Computed values

crystal & space group & experiment & method & average volume per atom [Å³ per atom] \\
\hline
InPd4Sr & F-43m & - & r2SCAN & 18.8 \\
Lu15ScO24 & C2 & - & r2SCAN & 13.8 \\
C7H6ClNO5 & P-1 & volume 10.83 Å³/atom (118 K, diffraction) & r2SCAN+rVV10 & 10.2 \\
Ir5Ni2Ru2 & P-1 & - & r2SCAN & 13.3 \\